Simulation summary

DFT (PBE) run on ordered MnTe0.75Se0.25 in R-3m, No. 166, uniaxial strain ε = +1.5% along [0001] finished: calculated band gap = 0.31 eV
DFT (PBEsol) run on Co2Fe5NiPd2 in Amm2, No. 38, uniaxial strain ε = -2% along [100] finished: volume = 11.8 Å3/atom
DFT (PBEsol) run on indium(III) antimonide in P4/mmm, No. 123, initially P4/mmm finished: D(E) averaged from about 0.2 eV below to about 0.2 eV above E_F = 0.532 states/eV per atom, mean carrier speed at the Fermi energy = 9.957 10⁵ m/s
DFT (PBEsol) run on CoHgO4Pb2 in P4/mmm, No. 123 finished: D(E) averaged from about 0.2 eV below to about 0.2 eV above E_F = 0.500 states/eV per atom, spin polarization near the Fermi level = -50.66 %, maximum local spin moment = 1.323 μ_B
PBE+D3(BJ) run on Pt2S2SeTe in P3m1, No. 156 finished: D(E) averaged from about 0.2 eV below to about 0.2 eV above E_F = 0.599 states/eV per atom
SevenNet-l3i5 (machine-learned potential) run on antimony(III) telluride, 2D sheet (remark: without LO-TO splitting) finished: top zone-centre optical mode = 166 cm⁻¹
PET-OMAD-S (machine-learned potential) run on TiPt3Si4 in Pm finished: wavenumber of the lowest-lying optical phonon at the Brillouin zone centre (negative if imaginary) = 64.80 cm⁻¹
DFT (PBE) run on PbSe5Zn4 in R3m, No. 160 finished: hole eff. mass (directional harmonic avg.) = 0.434 mₑ
GLLB-SC run on Ge2Sb2Se2Te3 in Cm, No. 8 finished: electron band mass = 0.23 mₑ
PET-OMAD-S+D3(BJ) (machine-learned potential) run on tungsten disulphide in P63/mmc, No. 194, ε_biax = -0.8% in the (0001) plane finished: elastic strain energy = 2.169 meV atom⁻¹, average in-plane stress (tensile positive) = -2.682 GPa
r2SCAN meta-GGA run on Cu2NiZn in P4/mmm, No. 123, uniaxial strain ε = +3% along [001] finished: volume = 11.6 Å3/atom; vs lab value: unstrained Cu2NiZn (P4/mmm): volume = 12.01 Å³/atom (diffraction)
DFT (PBE) run on O6Pb2TaY in Pmm2, No. 25 finished: hole eff. mass (directional harmonic avg.) = 0.733 mₑ
DFT-LDA run on Hf5Nb3 in Pm, No. 6 finished: volume = 19.4 Å3/atom
DFT (PBEsol) run on nickel hydride in Fm-3m, No. 225 finished: mean carrier speed at the Fermi energy = 4.303 10⁵ m/s
MACE-MPA-0 (machine-learned potential) run on Al4Ni3Pt in R3, No. 146 finished: wavenumber of the lowest-lying optical phonon at the Brillouin zone centre (negative if imaginary) = 115.0 cm⁻¹
DFT (PBEsol) run on BaO6SrTiZr in I-4, No. 82 finished: electron band mass = 0.65 mₑ
r2SCAN meta-GGA run on Br3Cl3OsTl2 in Fmm2, No. 42 finished: total magnetic moment per atom = 0.22 Bohr magnetons per atom
rev-vdW-DF2 run on CdO2Sn in Pm, No. 6, at p = 1.5 GPa finished: mass density = 7.436 g/cm^3, ⟨d_NN⟩ = 2.176 Å, mean Cd-site bond distance (CN = 3) = 2.379 Å
PET-OMat-S+D3(BJ) (machine-learned potential) run on ordered Ge0.5Si0.5O2 in Fmmm, No. 69 finished: volume = 19.6 Å3/atom
r2SCAN meta-GGA run on Ga2PAs in P3m1 finished: hole eff. mass (directional harmonic avg.) = 0.179 mₑ
DFT (PBEsol) run on InAuB2C2 in P-3m1 (remark: doubtful: it includes the strain energy of another functional's geometry) finished: formation enthalpy = 0.47 eV/atom
WC run on strontium lanthanum gallate in I4mm, No. 107, +1.5% biaxial strain in (110), no Poisson relaxation finished: electron band mass = 0.74 mₑ
GFN1-xTB (tight binding) run on NbWS4 in P-6m2, -0.5% biaxial strain in the (0001) plane (remark: without LO-TO splitting) finished: top zone-centre optical mode = 437 cm⁻¹
r2SCAN meta-GGA run on TaSTe in F-43m (remark: doubtful: the cell is unstable against strain in DFT) finished: C11 = 29.11 GPa, C12 = 60.25 GPa, C44 = -10.35 GPa